With MACE-MPA-0 (machine-learned potential), we obtain for Ir4CuNi3 (P-1) a formation energy from the elements of 0.04 eV/atom.
With MACE-MPA-0 (machine-learned potential), we obtain for tetragonal Ag3Ba2O6Y (No. 123) a volume per atom of 17.9 Å³ per atom.
With DFT-PBEsol, we obtain for Mg3Hg3Se4Te2 (P3m1) a bulk modulus B of 45 GPa.
With DFT-PBEsol, we obtain for cubic Br6CaK2Pb (No. 225) a formation energy from the elements of -1.64 eV/atom.
With DFT-r2SCAN, we obtain for SnFeH (Pmma) (remark: doubtful) a volume per atom of 12.8 Å³ per atom.
With DFT-PBEsol, we obtain for CsCl-type PuSe a volume per atom of 21.7 Å³ per atom. When PuSe (Fm-3m) is measured, the volume is 24.05 Å³/atom (diffraction).
With optB88-vdW, we obtain for Y8Te3 (R-3m) (at 2 GPa) a DOS within ~0.4 eV of EF of 1.136 states/eV per atom.
With DFT (LDA), we obtain for monoclinic Al2CdO4 (No. 11) (+2% biaxial strain in the (001) plane) a me* of 0.34 m₀.
Calculations on CoNiAl2 (Fm-3m) with DFT-HSE06 yield a C44 of 125.9 GPa, a highest spin moment of any atom of 1.461 μ_B, a polycrystalline Poisson's ratio ν (Hill average) of 0.227, a speed of sound (longitudinal, polycrystalline) of 6.920 km s⁻¹, a S-wave velocity of the polycrystalline material of 4.114 km s⁻¹ and a Debye temperature from elastic constants of 593.9 K.
Calculations on monoclinic BiISe (No. 11) (+0.5% biaxial strain in the (100) plane) with HSE06+D3(BJ) yield a computed band-gap energy of 1.88 eV. Experiment gives unstrained BiISe (Pnma) an optical gap of 1.32 eV (light polarised E perpendicular to c).
With r2SCAN+D3(BJ), we obtain for TaS3 (P21/m) a theoretical density of 6.412 g/cc, an average nearest-neighbor distance ⟨dNN⟩ of 2.461 Å, a length of lattice vector a of 4.926 Å, a unit-cell edge length b of 3.337 Å, a c-axis length of 8.814 Å and a conventional unit cell angle β of 97.86 °. When TaS3 (phase not stated) is measured, the density is 5.959 g/cm³ (x-ray).
Calculations on rhombohedral Al2As4Ga5P3 (No. 160) with DFT-r2SCAN yield a formation energy from the elements of -0.53 eV/atom.
Calculations on tetragonal Ag2SiTe4Zn (No. 82) with DFT-r2SCAN yield a frequency of the lowest Γ-point optical mode (negative values denote imaginary frequencies) of 31.90 cm⁻¹.
Calculations on Cd3SnSeTe3 (R3m) (on the lattice of Mg3SnSeTe3) with DFT-r2SCAN yield an average nearest-neighbor distance ⟨dNN⟩ of 2.953 Å and a mean bond length between the Cd site and its 6 nearest neighbours of 2.973 Å.
With DFT-HSE06, we obtain for trigonal F6HfLiRb (No. 149) a computed band-gap energy of 9.48 eV.
With mBJ, we obtain for monoclinic CaO2 (No. 15) a computed band-gap energy of 5.38 eV.